Q: What does PBEsol give for Sb4N6O [Pnnm, orthorhombic]?
A: The atomic volume is 21 A^3/atom.

Q: What does r2SCAN give for In3Ga4BN8 [P3m1, trigonal]?
A: The atomic volume is 12 A^3/atom.

Task: estimate the rev-vdW-DF2 result for tungsten selenide (W5Se2) [I4/mmm, tetragonal].
Answer: average DOS within approximately ±0.2 eV of the Fermi level 0.525 states/eV per atom

Task: estimate the HSE06 result for Ta2CoCu [I4/mmm].
Answer: average DOS within approximately ±0.2 eV of the Fermi level 0.625 states/eV per atom

Q: What does HSE06 give for 1T-PdSe2?
A: The average DOS within approximately ±0.2 eV of the Fermi level is 0.294 states/eV per atom and the Fermi velocity averaged over the Fermi surface is 4.923 10⁵ m/s.

Task: estimate the HSE06 result for magnesium sodium tin sulfide (MgNa2SnS4) [I-4, tetragonal] (remark: doubtful: it relaxed to a cell whose proportions differ from the given one's by over 8%).
Answer: calculated band gap E_g 3.6 eV

Task: estimate the rev-vdW-DF2 result for delafossite PdCoO2 [R-3m] (+1.5% shear strain between [1-100] and [0001]).
Answer: average DOS within approximately ±0.2 eV of the Fermi level 0.180 states/eV per atom, Fermi velocity averaged over the Fermi surface 4.830 10⁵ m/s, elastic strain energy 0.399 meV per atom and tangential stress 0.819 GPa

Task: estimate the r2SCAN result for Li2Ga3AlIn2 intermetallic [Immm, orthorhombic] (remark: doubtful: the k-mesh, or the interpolation on it, may be too coarse).
Answer: unit-cell edge length a 4.061 angstrom, length of lattice vector b 4.301 angstrom and c-axis length 17.11 angstrom

Task: estimate the SevenNet-l3i5 (machine-learned potential) result for CaHF [P4/nmm, tetragonal].
Answer: E_form -2.2 eV atom⁻¹

Task: estimate the PBEsol result for In3PAsSb [Pm, monoclinic] (remark: doubtful).
Answer: absorption index k at 589 nm 1.531

Q: What does HSE06 give for In4Al3P4As3 [R3m, rhombohedral] (under 0.5 GPa)?
A: The calculated band gap E_g is 1.6 eV.

Q: What does r2SCAN give for ruthenium oxide (RuO2) [C2/m, monoclinic] (biaxial ε_∥ = +1%, (001) plane)?
A: The unit-cell edge length a is 14.09 angstrom, the length of lattice vector b is 3.130 angstrom, the c-axis length is 4.571 angstrom, the crystal density is 6.585 g/cc, the average nearest-neighbor distance is 1.938 angstrom and the distance from oxygen to the closest atom in its first coordination shell is 1.913 angstrom.
As measured, unstrained RuO2 (rutile, P42/mnm) has a density of 6.97 g/cm³.

Task: estimate the PET-MAD-S 1.6 (machine-learned potential) result for Cd2Hg4Se3S3 [P1, triclinic].
Answer: atomic volume 28 A^3/atom

Q: What does r2SCAN+D4 give for C8H8N2O2 [C2/c, monoclinic]?
A: The atomic volume is 9 A^3/atom.
In experiments on it, the volume is 9.64 Å³/atom (173 K, diffraction).

Task: estimate the MACE-MPA-0 (machine-learned potential) result for Co3FePdNi3 [P4mm].
Answer: C44 131.7 GPa, Poisson's ratio ν_H in the Hill approximation 0.280, polycrystalline longitudinal sound velocity 6.068 km s⁻¹, v_t (polycrystal) 3.353 km s⁻¹ and elastic-constant Debye temperature T_D 489.5 K

Task: estimate the r2SCAN result for VReSe2Te2 [P-6m2, hexagonal].
Answer: average DOS within approximately ±0.2 eV of the Fermi level 0.408 states/eV per atom, spin polarisation in the vicinity of the Fermi level 15.98 % and maximum site-projected spin moment 1.064 μ_B

Task: estimate the HSE06 result for zirconium tin sulfide (ZrSnS4) [P-4m2, tetragonal] (under uniaxial strain of -2% in the [001] direction).
Answer: calculated band gap E_g 1.8 eV

Q: What does AM05 give for KAg3ZrSe2S2 [Cmm2]?
A: The directionally averaged hole effective mass (harmonic mean) is 0.840 m₀.

Task: estimate the PET-OMat-S (machine-learned potential) result for calcium copper antimonide (CaCuSb2) [P4/nmm, tetragonal].
Answer: lowest zone-center optical phonon frequency (negative if imaginary) -52.84 1/cm

Q: What does PBEsol give for Mg3Pd4Ga2 intermetallic [P-3m1, trigonal] (+2.4% equibiaxial strain in (0001), other strain components zero) (remark: doubtful)?
A: The average DOS within approximately ±0.2 eV of the Fermi level is 0.376 states/eV per atom and the elastic strain energy is 14.71 meV per atom.

Task: estimate the mBEEF result for Hf2ZrSiO8 [P-42m, tetragonal].
Answer: absorption edge at α = 10 μm⁻¹ 5.727 eV, reflectance (589 nm) 13.09 %, n(589 nm) 2.134, absorption index k at 589 nm 0.000, n(193 nm) 2.691 and absorption index k at 193 nm 0.542

Task: estimate the PBEsol result for mercury zinc telluride (Hg2Zn3Te5) [I-4m2, tetragonal] (biaxial ε_∥ = +3%, (001) plane).
Answer: atomic volume 31 A^3/atom

Task: estimate the r2SCAN result for Ag2YGaGeO6 [C2, monoclinic].
Answer: calculated band gap E_g 1.7 eV

Task: estimate the PBEsol result for La4CoBi2 [P21/m].
Answer: atomic volume 30 A^3/atom